Simulation summary

| compound | symmetry | system | method | remark | result | observed |
|---|---|---|---|---|---|---|
| CoGe | Pm-3m | - | SevenNet-l3i5 (machine-learned potential) | - | isotropic shear modulus μ (Hill approximation) 21.46 GPa; E_VRH 62.03 GPa; C11 200.0 GPa; C12 184.5 GPa; C44 41.26 GPa; Poisson's ratio (Hill) 0.446 | - |
| B2 MgAu | - | -3% biaxial strain in the (111) plane | PET-OMat-S (machine-learned potential) | - | cell volume per atom 17.4 Å^3/atom | unstrained MgAu (Pm-3m): volume = 17.48 Å³/atom (diffraction) |
| Sb2S3 | C2/m | -4.5% uniaxial strain along [100], other dimensions held | SevenNet-0+D3(BJ) (machine-learned potential) | - | energy difference ΔE with respect to the unstrained lattice 9.478 meV per atom; σ (uniaxial, tension positive) -3.125 GPa | - |
| Cu2ClI | P3m1 | - | GGA-PBEsol | - | average electron effective mass 0.19 m₀ | - |
| Pb4STe3 | Pm | - | GGA-PBEsol | - | calculated minimum direct band gap 0.417 eV | - |
| RbYCr2O6 | P4/mmm | - | PET-OMat-S (machine-learned potential) | without LO-TO splitting | highest Γ-point phonon frequency 606 cm⁻¹ | - |
| BaNiF4 (barium nickel fluoride) | Cmc21 | - | LAK | - | net spin moment 0.33 Bohr magnetons per atom | - |
| Ba3Os2MnO9 | P3m1 | - | PBE+U | - | net spin moment 0.33 Bohr magnetons per atom | - |